zinc blende AlN with Zn on 12.5% of the cation sites and Si on 12.5% of the cation sites, stress-free, one quasi-random Al36Zn6Si6N48 cell; r2SCAN+rVV10; cell volume normalised by the number of cation sites 20.75 Å3
a Si dangling bond (backed by two Ge and one Si) near the interface of HfO2/SiO2 on Si0.75Ge0.25(001) strained to Si, 0.6 Å into the Si0.75Ge0.25 from interface 4, the lower (001) face of Si0.75Ge0.25 against SiO2, total charge 0, reaction: Si-H + NH3 → Si-NH2 + H2; hybrid DFT (HSE06) (remark: one path at one site in one model; the bonds that change differ from those named; an end point may not be fully relaxed; not checked against measurements); E<sub>rel</sub> of the initial state (ref. charge-neutral passivated site alone and free NH<sub>3</sub>) 0.78 eV
amorphous In-Zn-O with In:Zn = 1:3, Zn atom (bonded to 5 O at 2.00 to 2.17 Å), defect-free, quenched sample 1; LAK on r2SCAN geometries (remark: such values missed their lab check; a learned potential made the glass); ⁶⁷Zn NQCC (C_Q) 17.3 MHz
gas-phase DEA reaction GeHI + e⁻ → GeI⁻ + H; ωB97M-V//ωB97X-D3(BJ) (remark: not checked against measurements); minimum energy thermochemically required for the reaction at 0 K 1.27 eV
(101) surface of α-cristobalite SiO<sub>2</sub> with a single-silanol density of 4.9 nm⁻², C atom (bonded to H, 2 C and Y; one of 12 alike) of intact adsorbed Y(MeCp)3, coverage 0.61 per nm²; r2SCAN+rVV10; length of the C–H bond 1.08 Å; shortest C–C bond length 1.41 Å; upper end of the C–C bond-length range 1.42 Å; length of the C–Y bond 2.68 Å; vertical offset Δz from the highest non-H atom of the pre-adsorption surface 3.4 Å
reaction MoFCl<sub>3</sub>(g) + e⁻ → MoFCl<sub>2</sub>(g) + Cl⁻(g); B2GP-PLYP-D3(BJ)//ωB97X-D3(BJ) (remark: not checked against measurements); minimum energy thermochemically required for the reaction at 0 K -0.08 eV
the aqueous conversion of [Ru(HO2)(OH)4(H2O)]⁻ (octahedral, triplet, ligand bound by 1 O, protonated at O) to [Ru(HO2)(OH)4]⁻ (trigonal bipyramidal, singlet, ligand bound by 1 O, protonated at O), balanced by liquid water; ligand, in any protonation state: peroxide; PBE0-D3(BJ)/SMD//B3LYP-D4 with no outer waters (remark: not checked against measurements); standard-state Gibbs free energy change (25 °C) 8.2 kJ mol⁻¹
Σ53 (6-41)[11-2] symmetric tilt grain boundary in CsCl-type RuAl; DFT (r2SCAN); shortest Al–Al interatomic distance 2.65 Å; smallest distance between an aluminum atom and any ruthenium atom 2.35 Å; shortest Ru–Ru interatomic distance 2.33 Å
atomic C overlayer on the Al-Rh co-terminated (110) face of RhAl, 1.01 nm² cell; optB88-vdW//rev-vdW-DF2 (remark: not checked against measurements; the surface itself rearranges; at best metastable in rev-vdW-DF2; lies above a mixture of thinner and denser layers in rev-vdW-DF2); mean formation energy per adsorbate at 8.9 per nm², against CH<sub>4</sub>(g) and H<sub>2</sub>(g) 3.39 eV
O-bound Ru(CO)<sub>3</sub>(TMM·H) complex from the reaction of Ru(TMM)(CO)<sub>3</sub> (TMM = trimethylenemethane) with surface O-H on amorphous Al<sub>2</sub>O<sub>3</sub> having 7.2 OH per nm², H2 adsorbed, 1.11 nm² cell; HSE06-D3(BJ)//r2SCAN+rVV10 (remark: not checked against measurements; one patch of a glass that a learned potential made; the precursor's own reaction is doubtful; the slab has a lower form); molecular adsorption energy (negative if bound) -0.14 eV
substrate-free film of 10 cation layers cut parallel to (11-20) from a wurtzite-type ZnO crystal (P63mc), with 4 H2O taken up on each face per 29 Å² cell; r2SCAN+rVV10 (remark: not checked against measurements); mean Bader charge of the cations in cation layer 1, counted inward from the surface and averaged over the two faces 1.32 e; mean Bader charge of the cations in cation layer 2, counted inward from the surface and averaged over the two faces 1.27 e; mean Bader charge of the cations in cation layer 3, counted inward from the surface and averaged over the two faces 1.27 e; mean Bader charge of the cations in cation layer 4, counted inward from the surface and averaged over the two faces 1.27 e; mean Bader charge of the cations in cation layer 5, counted inward from the surface and averaged over the two faces 1.27 e
fluorinated monoclinic HfO<sub>2</sub>(-111) surface (18.3 F/nm²), F atom (bonded to C; one of 6 alike) of intact adsorbed hexafluoroacetylacetone (enol), coverage 0.76 per nm²; r2SCAN ΔSCF on r2SCAN+rVV10 geometries (remark: its lab check passed, but had no case like this; the surface is metastable, as it has a lower form; a bond of the surface opens); binding energy E<sub>b</sub> of the fluorine 1s level with respect to the vacuum level of the surface without adsorbates (calibrated to one measured line) 694.38 eV
H-terminated Si(110) (one H per surface Si atom), etch step (*Si)(*SiH)2SiH + CF2(g) → (*Si)(*SiH)SiH-CF2-*SiH (CF2 inserting into the Si-Si chain bond), 1.25 nm² cell; r2SCAN+rVV10 (remark: so low a frequency is only rough); lower bound for the imaginary wavenumber at the transition state 174 cm^-1
Ru (P6<sub>3</sub>/mmc, #194), randomly distributed N interstitials, 6.2 per 100 lattice sites; DFT (PBEsol); crystallographic density D<sub>x</sub> 12.3 g cm⁻³; volume dilatation referred to a perfect lattice of as many sites (uncertain by no less than 0.5 percentage points) 3.6 %
single zinc atom on free-standing graphene with a triple vacancy; rev-vdW-DF2 on r2SCAN+rVV10 geometries (remark: the same calculation in r2SCAN+rVV10 missed its lab check); binding energy at the global-minimum site with respect to the free atom, positive if bound 2.00 eV; energy at the global minimum site vs. adatom on the pristine sheet -1.87 eV
gas-phase reaction ZrFCl3 → ZrCl3 + F; ωB97M(2)//PBE0-D3(BJ) (remark: not checked against measurements); enthalpy of bond dissociation at 298 K 628.4 kJ mol⁻¹
hydroxylated anatase TiO<sub>2</sub>(001) surface (4.7 terminal OH/nm²), surface O atom (bonded to H and 2 Ti; 1.1 Å below the adsorbate-free surface's top heavy atom) beside reacted MoF6 (split into F5MoO (with O from the slab, on Ti) and F (on Ti)), coverage 0.78 per nm²; r2SCAN+rVV10 (remark: the real surface's full reconstruction is left out; other products may be lower); length of the O–H bond 0.97 Å; distance from O to its nearest bonded Ti neighbour 1.91 Å; d<sub>max</sub>(O–Ti) 2.12 Å
MgO in the rock-salt structure, (111) film at 0% biaxial strain, space group Fm-3m, pseudocubic axes a ≤ b ≤ c; r2SCAN+rVV10 (remark: not checked against measurements; from finite fields, so perhaps 2-3% low); clamped-ion permittivity ε<sub>∞</sub>,a 2.91; electronic dielectric constant ε<sub>∞</sub> along b 2.91; ε<sub>∞</sub> (E ∥ c) 2.91
Ge-substituted Hf<sub>0.5</sub>Zr<sub>0.5</sub>O<sub>2</sub> (monoclinic, P21/c) with a Ge cation fraction of 6.25%, clamped to the polar phase's (001) plane at -1% biaxial strain, in its own lowest orientation, one quasi-random Hf15Zr15Ge2O64 cell; HSE06 on r2SCAN+rVV10 geometries (remark: not checked against measurements); calculated VBM–CBM gap (counting any defect levels) 5.13 eV
Si<sub>0.5</sub>Ge<sub>0.5</sub>(100)-(2×1) with the single dangling bond of every dimer atom passivated by Cl, band of the Ge-Cl stretch of Cl bonded to Ge (4 modes per cell), 1.2 nm² cell; r2SCAN+rVV10 (remark: one random arrangement of the alloy); mean bond distance of the stretching bonds 2.165 Å; Cartesian interatomic force constant along the bond 12.8 eV/Å²
gas-phase dissociative electron attachment e⁻ + MoCpF → MoF⁻ + Cp; B2GP-PLYP-D3(BJ)//ωB97X-D3(BJ) (remark: not checked against measurements; a ground state's spin is unsure); minimum energy thermochemically required for the reaction at 0 K 3.49 eV
adsorbed Si<sub>2</sub>H<sub>6</sub> on 4H-SiC(0001):H with every surface Si site bearing one H, coverage 1.02 per nm², intact; r2SCAN+rVV10; adsorption-induced vacuum level shift 0.01 eV
perovskite CaTiO3, (001) film clamped to the lattice of SrMoO3, space group Pmn21, pseudocubic axes a ≤ b; PBEsol on r2SCAN+rVV10 geometries (remark: not checked against measurements); mean Born dynamical charge of calcium in the a direction 2.52 e; average Born effective charge of Ca along the b axis 2.52 e; mean Born effective charge Z*<sub>cc</sub> of Ca 2.39 e; mean Born dynamical charge of titanium in the a direction 5.41 e; average Born effective charge of Ti along the b axis 5.41 e; mean Born effective charge Z*<sub>cc</sub> of Ti 6.62 e
initially bare Cu(100), after adsorbing 1.0 Cl per nm², reaction 1/2 Cl2(g) → Cl(surface), 1.01 nm² cell; rev-vdW-DF2//r2SCAN+rVV10 (remark: r2SCAN+rVV10 missed its lab check); mean energy of reaction for building up this coverage from zero -2.07 eV
CHCHC on Mo/N-terminated β-Mo<sub>2</sub>N(001); rev-vdW-DF2; q<sub>Bader</sub>(ads) -1.26 e; adsorbate-induced work function change, one adsorbate per 1.08 nm² 0.01 eV; highest harmonic wavenumber of the adsorbate 3047 cm^-1
vapor-phase conversion of Pt(CH<sub>3</sub>)<sub>2</sub> into PtH(CH<sub>3</sub>)<sub>2</sub>Cl via HCl oxidative addition; ωB97X-D3(BJ); q<sub>Hirshfeld</sub>(Pt) in the product 0.42 e
Ni<sub>2</sub>In<sub>3</sub> (P-3m1, #164); hybrid DFT (HSE06) (remark: not checked against measurements); (ρ₀λ)_a, constant mean free path 12.2 ×10⁻¹⁶ Ω m²; resistivity–mean free path product for transport along c, constant-λ approximation 17.7 ×10⁻¹⁶ Ω m²; ρλ averaged over directions at constant λ 13.6 ×10⁻¹⁶ Ω m²
amorphous InGaZnO<sub>4</sub>, O atom (bonded to 1 In and 2 Ga; 2.02 Å from the defect) at an O vacancy (charge +2; the missing O was bonded to 1 In, 2 Ga and 1 Zn; nearest metals Ga at 2.2 Å, Ga at 2.2 Å, In at 2.3 Å, Zn at 2.7 Å and In at 3.3 Å); HSE06 on r2SCAN geometries (remark: such values missed their lab check; a learned potential made the glass); nuclear quadrupole coupling constant C_Q of ¹⁷O 4.77 MHz
gaseous MoOF2; ωB97M-V//ωB97X-D3(BJ) (remark: the singlet is spin-contaminated, so the true gap may be twice this); singlet–triplet gap (E<sub>S</sub> − E<sub>T</sub>) 25.1 kJ mol⁻¹
cubic diamond (C), C<sub>i</sub>–H<sub>i</sub> complex, charge 0, spin 1/2, about Cs symmetry, nucleus: C with 1 H at 1.01 Å and 3 C at 1.32 to 1.44 Å, part of the defect, 1.32 Å from the atom with the most spin; hybrid DFT (HSE06); carbon-13 contact hyperfine coupling -27.4 MHz; ¹³C anisotropic hyperfine parameter b (A∥ = a + 2b) -2.36 MHz; Voronoi spin population of the atom 0.002 electrons; atomic s spin population ρ<sub>s</sub> (PAW sphere) -0.004 electrons; p contribution to the site's PAW-sphere spin magnetisation -0.014 electrons
Nb<sub>5</sub>Pd<sub>4</sub>P<sub>4</sub> (I4/m, #87); DFT (r2SCAN); a-axis lattice constant 10.385 Å; lattice constant c 3.621 Å [experiment: a = 10.306, c = 3.637 Å (295 K, diffraction)]
Ti-doped polar orthorhombic Hf<sub>0.5</sub>Zr<sub>0.5</sub>O<sub>2</sub> (Pca2₁) with Ti on 12.5% of cation sites, stress-free, one quasi-random Hf14Zr14Ti4O64 cell, single domain, axis 1 the long one and 3 along the polarization as counted from fluorite; r2SCAN+rVV10 (remark: not checked against measurements; functionals disagree widely); stress-form piezoelectric constant (e33) -2.23 C/m2